First-principles data

TaFeB3 in Cmcm
functional: r2SCAN meta-GGA
ΔEf: -0.5 eV atom⁻¹

Ni47Ge17 in I4/mmm, spin-restricted
functional: r2SCAN meta-GGA
ΔEf: -0.2 eV atom⁻¹

Mg2RhGe2 in C2/m
functional: r2SCAN meta-GGA
ΔEf: -0.4 eV atom⁻¹

Ba2BiGa11O20 in Cm
functional: r2SCAN meta-GGA
ΔEf: -2.2 eV atom⁻¹

B2 TiNi in Pm-3m
functional: r2SCAN meta-GGA
ΔEf: -0.3 eV atom⁻¹
measured: formation enthalpy = -15.9 kcal/mol, or -0.345 eV/atom (CsCl type, 298 K)

Mg2Zn11 in Pm-3
functional: r2SCAN meta-GGA
ΔEf: -0.1 eV atom⁻¹
measured: formation enthalpy = -116.5 kJ/mol (298 K, acid solution calorimetry)

Cd2Zn2TeSe3 in C2
functional: r2SCAN+rVV10
ΔEf: -0.7 eV atom⁻¹

PdAs2 in Pnnm
functional: r2SCAN meta-GGA
ΔEf: -0.3 eV atom⁻¹

ZnMnSi2O6 in C2/c
functional: r2SCAN+U
ΔEf: -2.6 eV atom⁻¹

Sr15Ni16CrO48 in P1
functional: r2SCAN+U
ΔEf: -1.8 eV atom⁻¹

CoTe7S7O29(SO3) in P1
functional: r2SCANh
ΔEf: -1.0 eV atom⁻¹

(H3O)MgZr2(HSO4)(SO4)5·3H2O in P1
functional: r2SCAN+rVV10
ΔEf: -1.7 eV atom⁻¹

Li2Zn2W2O9 in P21/c, spin-restricted
functional: r2SCAN meta-GGA
ΔEf: -2.2 eV atom⁻¹

Cd2P3Cl in C2/c
functional: r2SCAN+rVV10
ΔEf: -0.5 eV atom⁻¹

La7Ni3 in P63mc
functional: r2SCAN meta-GGA
ΔEf: -0.2 eV atom⁻¹

Ga4GeSb2Se in I-42m
functional: r2SCAN+rVV10
ΔEf: -0.2 eV atom⁻¹

YFeSi in P4/nmm
functional: r2SCAN meta-GGA
ΔEf: -0.5 eV atom⁻¹

Sc15Mo8ReO48 in Fmm2
functional: r2SCAN meta-GGA
ΔEf: -3.0 eV atom⁻¹

Tc3FeAl4 in Pmma
functional: r2SCAN meta-GGA
ΔEf: -0.3 eV atom⁻¹

V6SiSb in Pm-3
functional: r2SCAN meta-GGA
ΔEf: -0.4 eV atom⁻¹

Ga4SnSb2S in I-42m
functional: r2SCAN+rVV10
ΔEf: -0.2 eV atom⁻¹

CaRhGa6 in P4/mmm
functional: r2SCAN meta-GGA
ΔEf: -0.5 eV atom⁻¹

La3NI3 in P21/m
functional: r2SCAN+rVV10
ΔEf: -1.6 eV atom⁻¹

Zr3PbC in Pm-3m
functional: r2SCAN meta-GGA
ΔEf: -0.5 eV atom⁻¹

Ba2LaRuO6 in C2/m
functional: SCAN
ΔEf: -2.7 eV atom⁻¹

CrCu3Si8P12 in P1
functional: r2SCAN meta-GGA
ΔEf: -0.2 eV atom⁻¹

BaAuGa2Ge in I4mm
functional: r2SCAN meta-GGA
ΔEf: -0.6 eV atom⁻¹

AlB2-type CaGa2
functional: r2SCAN meta-GGA
ΔEf: -0.6 eV atom⁻¹
measured: CaGa2 (P63/mmc): formation enthalpy = -116 kJ/mol, or -0.402 eV per atom (give or take 0.05, at 298 K, by liquid-gallium solution calorimetry)

W3Cr5 in Amm2
functional: r2SCAN meta-GGA
ΔEf: 0.2 eV atom⁻¹

CaZnOS in P63mc
functional: HSE06 hybrid DFT
ΔEf: -2.0 eV atom⁻¹

ThPd2Si2 in I4/mmm
functional: r2SCAN meta-GGA
ΔEf: -1.0 eV atom⁻¹

Bi2InS4I in C2/m
functional: r2SCAN+rVV10
ΔEf: -0.6 eV atom⁻¹